Computed values

- ordered Sn₀.₂₅Si₀.₁₂₅Ge₀.₆₂₅ (space group Ima2): PBE volume 26 Å³ per atom
- Li₄NH (space group I4₁/a): LDA volume 9 Å³ per atom; vs measured: volume 9.79 Å³/atom (293 K, diffraction)
- ordered Cs₀.₅K₀.₅PbBr₃ (space group Amm2): PBEsol volume 38 Å³ per atom
- ordered LiZnP₀.₅As₀.₅ (space group R3m): PET-OMat-S (machine-learned potential) volume 17 Å³ per atom